First-principles data

According to LAK, CsRbSnBrI5 [Imm2] has an average electron effective mass of 0.27 m_0.
According to LDA, CuBe4P3 [P-6m2] (at 1 GPa) has a calculated VBM–CBM gap of 0.00 eV.
At the PET-OMAD-S (machine-learned potential) level, NiSe (nickel selenide) [Fm-3m] (+1% (001) biaxial strain) shows a volume of 14.9 Å³/atom. In the lab, unstrained NiSe (P63/mmc) shows a volume of 15.51 Å³/atom (diffraction).
According to PET-MAD-S 1.6 (machine-learned potential), Na2AuScF6 [Fm-3m] (remark: without LO-TO splitting) has a highest Γ-point phonon frequency of 568 1/cm.
According to rigid-ion Morse (force field), SnSiO4 [P2] has a volume of 14.8 Å³/atom.
At the LDA level, Au8O3S [P-42m] shows a hole effective mass (harmonic mean over directions) of 0.665 m_0.
According to PBEsol, WCo2Al [Fm-3m] (ferromagnetic (111) planes stacked antiferromagnetically) has a volume of 12.3 Å³/atom.
According to HSE06, a 2D slab of AlN (aluminum nitride) (both in-plane lattice constants changed by -1.6%) has a calculated VBM–CBM gap of 4.14 eV.
At the PBEsol+D3(BJ) level, HgBe3S2Se2 [Pmm2] (+2% biaxial (010) strain at constant perpendicular cell length) shows a calculated minimum direct energy gap of 1.381 eV.
At the PET-OMat-S (machine-learned potential) level, SbAlPAs [Pmm2] shows a bulk modulus B of 46 GPa.
According to MACE-MPA-0 (machine-learned potential), Mg3HgZn2O6 [P3m1] has a volume of 13.1 Å³/atom.
According to r2SCAN+D3(BJ), Al3As2Sb [P3m1] (+1% biaxial (0001) strain at constant perpendicular cell length) has an average electron effective mass of 0.21 m_0.
At the PBE+rVV10L level, CoNi3Ge2Si2 [P4mm] shows a DOS within ~0.2 eV of E_F of 0.222 states/eV per atom.
At the r2SCAN level, HfGeO4 [I-4m2] (remark: doubtful: it includes the strain energy of another functional's geometry) shows an E_form of -2.76 eV per atom.
At the PBE level, CdZnSeTe [Pmm2] (-2% (001) biaxial strain) shows a calculated VBM–CBM gap of 0.67 eV.
According to r2SCAN+D3(BJ), ZrSe3 [P21/m] has a d_min(Se–first shell) of 2.346 angstrom and a longest Se bond length in the first coordination shell of 2.883 angstrom.